[GGA-PBEsol] hexagonal SnPt: density of states within about 0.2 eV of the Fermi level = 0.364 states/eV per atom, mean Fermi velocity = 9.816 10⁵ m/s, shear modulus (Hill average) = 47.54 GPa, Young's modulus (Hill average) = 128.8 GPa, elastic constant C11 = 186.5 GPa, elastic constant C12 = 136.7 GPa
[AM05] LaNiO6Br in P312, spins parallel: net moment = 0.2 μB per atom
[HSEsol] Hf3Y4 in No. 139 (remark: doubtful: it relaxed to a cell whose proportions differ from the given one's by over 8%): volume = 27 Å³ per atom
[GGA-PBEsol] CrS in No. 194 (remark: not the ground state): volume = 13 Å³ per atom [experiment: volume 14.81 Å³/atom (diffraction)]
[vdW-DF] In3AlNAs3 in P3m1, +2.4% biaxial strain in the (0001) plane: energy relative to the unstrained cell = 9.880 meV/atom, mean in-plane stress, positive in tension = 2.389 GPa
[r²SCAN] Al3Co4Ti in No. 123: energy of formation = -0.5 eV per atom
[HSE06] La8As4Sb3P in No. 139: theoretical band gap = 0.0 eV
[SCAN] ScBaGeF in No. 129 (remark: doubtful): hole mass (harmonic mean over directions) = 4.441 m_e
[r²SCAN] Bi2Zn2Ba in No. 164: volume = 31 Å³ per atom
[GGA-PBEsol] Hf7Ca2O16 in No. 148: mean electron mass = 2.90 electron masses
[HSE06] PbCaSn2O6 in P4/mmm: density = 7.286 g/cm³, mean distance to the nearest neighbour = 2.187 Å, lattice constant a = 5.721 Å, lattice constant c = 4.043 Å, mean distance from the Pb site to its 12 nearest neighbours = 2.882 Å
[PET-MAD-S 1.6 (machine-learned potential)] Y2TeS in R-3m: bulk modulus = 71 GPa
[OFR2] Co3FeB4 in No. 6: theoretical band gap = 0.0 eV
[SevenNet-l3i5 (machine-learned potential)] Ba2AgLiTe2F2 in P-4m2 (remark: without LO-TO splitting): top optical phonon = 272 cm⁻¹
[r²SCAN+D3(BJ)] Sn2TaZrS8 in No. 10, (100) plane strained biaxially by +2.4%, remaining dimensions unchanged: mean distance to the nearest neighbour = 2.526 Å, shortest distance from Ta to its first shell of neighbours = 2.447 Å, longest distance from Ta to its first shell of neighbours = 2.506 Å
[HLE17] M'-TaLuO4, (010) plane strained biaxially by -1.5%: theoretical band gap = 4.3 eV
[optB88-vdW] SnNiCu2 in No. 123: bulk modulus = 132 GPa
[LDA] Ga2Cr2SeS5 in No. 8, opposite spins on successive (001) layers: net moment = 0.0 μB per atom
[PBEsol+DMFT] IrCr5 in No. 123, pressurized to 4 GPa: theoretical band gap = 0.0 eV
[MACE-MPA-0 (machine-learned potential)] SrTiB4 in P6/mmm: energy of formation = -0.5 eV per atom
[WC] YLu2Au3 in P4/mmm: reflectance at 589 nm = 49.44 %, refractive index at 589 nm = 1.472, refractive index at 193 nm = 1.745, extinction coefficient at 193 nm = 2.029
[vdW-DF-C09] C2H3P in No. 36, pressurized to 1.5 GPa: volume = 11 Å³ per atom
[PET-OMat-S (machine-learned potential)] CrInO2 in No. 12, (010) plane strained biaxially by -1.5%: volume = 13 Å³ per atom
[GGA-PBEsol] Gd2MoO2 in I4/mmm: volume = 19 Å³ per atom